DFT results

| formula | space group | system | expt. | method | remark | net spin moment [μB per atom] |
|---|---|---|---|---|---|---|
| monoclinic CrInTe4 | P2/m, no. 10 | -4.5% uniaxial deformation along [010] | - | HSE | doubtful: it relaxed to a cell whose proportions differ from the given one's by over 8% | 0.00 |
| orthorhombic FeLaS3 | Pnma, no. 62 | - | - | GGA-PBEsol | - | 0.53 |
| tetragonal Al4Fe5Sn | P4/mmm, no. 123 | - | - | LDA | - | 0.23 |
| Rh2CoNiAl4 | R-3m | on the lattice of Rh2CoPtAl4 | - | GGA-PBEsol | - | 0.06 |
| tetragonal Ga6Np | P4/mmm, no. 123 | - | - | HLE17 | - | 0.00 |
| trigonal FeIO6Rb | P312, no. 149 | external pressure of 10 GPa | - | HLE17 | - | 0.22 |
| cubic triiron aluminide (Fe3Al) | Fm-3m, no. 225 | (111) plane strained biaxially by +2%, remaining dimensions unchanged | unstrained Fe3Al (Fm-3m): saturation moment per atom 1.3 μB | SCAN+rVV10 | - | 1.89 |
| B19 AuTi | - | external pressure of 10 GPa | - | LDA+SOC | doubtful | 0.19 |
| orthorhombic ClCr2ISe2 | Pmm2, no. 25 | under biaxial strain of +3% in the (001) plane | - | HSE12s | - | 1.00 |
| rhombohedral Ni2Np | R-3m, no. 166 | +1.5% axial strain along [0001] at fixed cross-section | unstrained Ni2Np (Fd-3m): saturation moment per atom 0.4 μB | GGA-PBEsol | - | 0.00 |
| MnFe5CoGe | P2/m | +3% biaxial strain in the (100) plane, other dimensions held | - | HSE | - | 2.55 |
| orthorhombic ordered MnAl2.5Ga0.5 | Pbam, no. 55 | - | - | HSE | not the ground state | 0.00 |
| monoclinic Ag4Co3Cu | P2/m, no. 10 | - | - | LDA | - | 0.63 |
| trigonal Ca3FeMn2O9 | P3m1, no. 156 | lattice parameters set to Sr3Mn2FeO9 values | - | r²SCAN | - | 0.27 |
| orthorhombic Hf2O8TiV | C222, no. 21 | under biaxial strain of -2% in the (100) plane | - | WC | - | 0.08 |
| rhombohedral CoRhSnTi | R3m, no. 160 | - | - | GGA-PBEsol | - | 0.00 |
| tetragonal CoCu8MnPd2 | I4mm, no. 107 | - | - | HSE | - | 0.56 |
| tetragonal CoFeNi4Pt4 | P4mm, no. 99 | - | - | HSE12s | - | 1.19 |
| orthorhombic CoPt3 | Cmmm, no. 65 | - | Co0.25Pt0.75 (Pm-3m): saturation moment per atom 0.61 μB | optPBE-vdW | - | 0.70 |
| η-manganese(II) nitride | - | collinear AFM, moments changing sign from one (110) plane to the next | - | GGA-PBEsol | - | 0.00 |
| hexagonal Co4CuPd | P-6, no. 174 | +0.8% uniaxial deformation along [11-20] | - | HSE | doubtful: the cells may be in different spin or electronic states, so their differences needn't come from the stated change | 1.40 |
| tetragonal GeSU | P4/nmm, no. 129 | - | - | HSEsol | - | 0.69 |
| trigonal MnN2Se2 | P-3m1, no. 164 | - | - | vdW-DF2 | - | 0.57 |
| cobalt iodide (CoI2) | - | free-standing 2D crystal | - | r²SCAN | - | 1.00 |
| rhombohedral Br6Cu2Mo | R-3, no. 148 | lattice parameters set to Cu2MoCl6 values | - | SOGGA | - | 0.22 |
| tetragonal MgMnNNi2 | P4/mmm, no. 123 | - | - | LDA | - | 0.23 |
| Ag3Ni2F7 | I4/mmm | at 16 GPa | - | r²SCAN | - | 0.33 |
| monoclinic FeNiPdV | P2/m, no. 10 | lattice parameters set to MnFePdNi values | - | r²SCAN | - | 1.34 |
| tetragonal Bi2FeO6Sc | P4/mmm, no. 123 | lattice parameters set to Bi2FeAlO6 values | - | r²SCAN | - | 0.10 |
| Ni3In | Pm-3m | +3.6% shear strain between [110] and [001] | - | TPSS | - | 0.19 |
| tetragonal Cu8V | I4/mmm, no. 139 | lattice parameters set to VRh8 values | - | HISS | - | 0.41 |
| hcp cobalt | P6_3/mmc, no. 194 | - | saturation moment per atom 1.7 μB (hcp) | GGA-PBEsol | - | 1.55 |